DFT results

We ran r2SCAN+rVV10 on P2SeS2 (Cm) and found that its formation energy per atom is -0.10 eV per atom.
We ran r2SCAN+rVV10 on trigonal AlMn2RbO6 (P-31m, no. 162) and found that its density is 3.79 g/cm3, its energy above the lowest-energy combination of other phases is 14 meV atom⁻¹ and its crystal binding energy relative to isolated atoms is 5.29 eV per atom.
We ran a Pourbaix diagram (r2SCAN+rVV10, with tabulated energies of ions and oxides) on MnTa2O6 (P42/mnm) and found that its maximum percentage of non-O, non-H atoms lost to dissolution or gas evolution at pH 0 from 1.23 to 1.8 V is 33 %, its volume ratio of oxygen-containing solid products to the parent phase at its least stable potential between 1.23 and 1.8 V at pH 0 is 0.8 and its largest thermodynamic driving force for aqueous decomposition at pH 0 over the 1.23 to 1.8 V potential window is 0.25 eV per atom.
We ran r2SCAN+U, at the ground state's structure on CaLu2O2F4 (P-3m1) and found that its estimated depth of the Eu²⁺ 5d level below the conduction band minimum is 0.61 eV.
When tetragonal VAg2KS4 (I-42m, no. 121) is calculated with HSE06, the calculated E_gap is 0.44 eV.
When rhombohedral ZrAlK3Br10 (R3m, no. 160) is calculated with r2SCAN, the formation energy per atom is -1.72 eV per atom.
When tetragonal Li4Ge (I4/m, no. 87) is calculated with the RPA on formation and cohesion (on PBEsol's orbitals), the RPA-calculated E_form is -0.32 eV per atom and the RPA cohesive energy is 2.23 eV per atom.
We ran PBE linear response, Monte Carlo on cubic OsCrBa2O6 (Fm-3m, no. 225) (transition: Curie) and found that its T_C from linear-response J_ij is 672 K.
When Rb2ZnO2 (Ibam) is calculated with HSE06, the calculated E_gap is 3.57 eV.
We ran GW (G0W0@r2SCAN) on orthorhombic lutetium oxide iodide (Pmmn, no. 59) and found that its calculated E_gap is 5.43 eV.
We ran r2SCAN on BaAuF (Pnma) and found that its formation energy per atom is -2.39 eV per atom.
When orthorhombic Sc2BaOF6 (Amm2, no. 38) is calculated with r2SCAN, the calculated E_gap is 3.74 eV.
When NaInSn2 (P212121) is calculated with r2SCAN, the total magnetic moment per atom is 0.00 Bohr magnetons per atom.
We ran r2SCAN on cubic Co4MgLa (F-43m, no. 216) and found that its total magnetic moment per atom is 0.88 Bohr magnetons per atom.
We ran r2SCAN on orthorhombic Bi2Sr2O5 (Pnma, no. 62) and found that its formation energy per atom is -2.13 eV per atom.
When AgNi4O5 (C2/m) is calculated with r2SCAN, the formation energy per atom is -0.90 eV per atom.
When tetragonal AgBS2 (I-42d, no. 122) is calculated with PBEsol, quasi-harmonic to first order, the average linear thermal expansion coefficient at 300 K (PBEsol) is 7.0 ×10⁻⁶ K⁻¹, the GGA-PBEsol mean Grüneisen coefficient at 300 K is 1.00, the PBEsol thermal pressure coefficient at 300 K is 2.13 MPa/K, the (1/a)(da/dT) at 300 K from PBEsol is 18.3 ×10⁻⁶ K⁻¹, the b-axis coefficient of thermal expansion α_b at 300 K calculated with PBEsol is 18.3 ×10⁻⁶ K⁻¹ and the PBEsol linear thermal expansion coefficient along the c axis at 300 K is -15.5 ×10⁻⁶ K⁻¹.
When tetragonal BiInAuPdLa (P4/nmm, no. 129) is calculated with PBE, the calculated E_gap is 0.00 eV.
We ran r2SCAN linear response, Monte Carlo on Ba2MnTeO6 (Fm-3m) (transition: Néel) and found that its Néel point calculated by the linear-response method is 40 K. As measured, Ba2MnTeO6 (Fm-3m) has a Néel temperature of 20 K.
When hexagonal Ga3NiZr2 (P6_3/mmc, no. 194) is calculated with r2SCAN, the formation energy per atom is -0.61 eV per atom.
When cubic PaCsSe3 (Pm-3m, no. 221) (element: Cs) is calculated with r2SCAN+rVV10, harmonic, the RMS displacement of Cs along one axis at 0 K (r2SCAN) is 0.0492 Å and the RMS displacement of Cs along one axis at 298 K (r2SCAN) is 0.143 Å.
When NaCo2Al3O9 (P-3) is calculated with r2SCAN, the calculated E_gap is 0.00 eV.
When AlNaSi2O6 jadeite is calculated with PBE, the bulk modulus B is 123 GPa. In the lab, it shows a bulk modulus of 126 GPa (jadeite, adiabatic).
We ran PBEsol+DMFT at 600 K, paramagnetic on KFeO2 (Pna21) (double counting: following, kelvin: 600) and found that its DMFT bandgap E_g in the PM phase is 4.0 eV, its maximum single-axis long-lived local moment of the paramagnetic phase from DMFT is 4.6 μB and its largest equal-time local moment ⟨m_z²⟩^(1/2) from dynamical mean-field theory (DMFT) is 4.68 μB.